Ga2SbAs in I-42d was studied in HSE06, where its computed E_gap equals 0.91 eV. As measured, GaAs0.5Sb0.5 (alloy, F-43m) has a band gap of 0.81 eV.
Within LDA, Cs3RbAs4H4 in P1 is found to have a computed E_gap of 0.32 eV.
Within WC+SOC, NaAlS2 in P-3m1 is found to have a computed E_gap of 2.65 eV.
Within WC, Na2SrPbCl6 in R3 is found to have a computed E_gap of 4.32 eV.
Within HSE03, ZnLaScCd in I-4m2 (same cell size and shape as MgLaScCd) is found to have a computed E_gap of 0.00 eV.
Within HSE06, CsAuF6 in R-3m is found to have a computed E_gap of 4.75 eV.
Ni5BiTe2 in I4/mmm was studied in PBEsol+DMFT, where its computed E_gap equals 0.00 eV.
Within AM05, Pt4Pd6LiAu in I4/mmm is found to have a computed E_gap of 0.00 eV.
LuInO3 in P2_1/m was studied in HSE06, where its computed E_gap equals 3.71 eV.
Within HSE06, Mg2CdZnO4 in I-42m (+0.8% biaxial strain in the (001) plane) is found to have a computed E_gap of 2.99 eV.
Within HSE06, TiWGe2Si2 in F222 is found to have a computed E_gap of 0.00 eV.
Within r2SCAN+rVV10, Heusler MnCo2Sn ([110], [001] shear strain component = +1.12%) is found to have a computed E_gap of 0.00 eV.
AlB2PAs2 in Imm2 was studied in TASK, where its computed E_gap equals 1.31 eV.
Within rev-vdW-DF2, CsAuZnTe2 in Cmme is found to have a computed E_gap of 1.30 eV.
defect stannite ZnGa2Se4 was studied in r2SCAN, where its computed E_gap equals 1.60 eV. As measured, it has a band gap of 2.32 eV (defective stannite, single crystal, 298 K, optical absorption).
Cu2SbAsS8 in C2 was studied in HSE06+D3(BJ), where its computed E_gap equals 1.54 eV.
Within HSE06, ScAu4Sn in P6/mmm (same cell size and shape as YAu4Sn) is found to have a computed E_gap of 0.00 eV.
Within HSE06, GaVO4 in Fd-3m is found to have a computed E_gap of 4.68 eV.
NiSe in R-3m was studied in LDA, where its computed E_gap equals 0.00 eV.
Within SCAN+rVV10, TiCoGe2Si2 in R3m is found to have a computed E_gap of 0.00 eV.
Within HSE06, ordered Cs0.5K0.5S in Imm2 is found to have a computed E_gap of 2.82 eV.
CsRbNaAlH6 in F-43m was studied in AM05, where its computed E_gap equals 2.05 eV.
Within rSCAN, Mg2CdHgTe4 in Pm is found to have a computed E_gap of 1.06 eV.
Within GW (G0W0@PBE), alpha-WO3 in P4/nmm ([001], [110] shear strain component = +4.5%) is found to have a computed E_gap of 1.57 eV. As measured, unstrained WO3 (P21/c) has a band gap of 2.75 eV.